crystal; symmetry; system; theory; remark; maximum atom-resolved spin moment [μB]; measured
CdBa2Te3; Pnma; neutral v_Cd, 48 atoms/cell; r²SCAN; doubtful; 0.616; -
Zn2Sr2Sb2O; P6_3/mmc; neutral Sr_i, 42 atoms/cell; PBEsol+D3; -; 0.000; -
Cs2LiCrI6; P-3m1; -; N12; -; 2.907; -
MnSbSe2Br; Pnma; (010) surface plane, 7.9 Å thick film; HSE; not the ground state; 4.579; -
GdBaO3; R-3c; (10-10) surface plane, 5.3 Å thick film; r²SCAN; -; 6.711; -
Ca3Na6Ge3SeBr17; P1; -; r²SCAN; -; 0.232; -
OsK2Cs2O4; C2/m; -; r²SCAN; -; 0.958; -
dolomite-type MnB2SnO6; -; -; r²SCAN+rVV10; -; 4.446; -
GdTaO4; P2/c; -; rMS-RPBEl; -; 6.812; -
FePd2Ni5; Pbam; neutral Ni-on-Fe antisite, 32-atom cell; HISS; -; 3.544; -
PuSi; Pnma; (001) surface plane, 11.2 Å thick film; GGA-PBEsol; doubtful: the result may have an error that comes from the set-up or the analysis; 5.131; -
V3Ba2O9; P2_1; -; r²SCAN; -; 0.769; -
PuP; Fm-3m; -; r²SCAN; -; 4.692; ordered moment = 0.75 μB (for Pu)
MnSc2S4; I4_1/amd; -; LDA; not the ground state; 4.321; MnSc2S4 (cubic spinel, Fd-3m): ordered moment = 5.27 μB (single crystal, for Mn, 1.38 K, single-crystal neutron diffraction refinement)
2H-YCuO2; P63/mmc; V substituting for Cu, 1 in 8; r²SCAN; doubtful; 1.507; -
CsMnBiCl6; P312; -; LDA; -; 4.768; -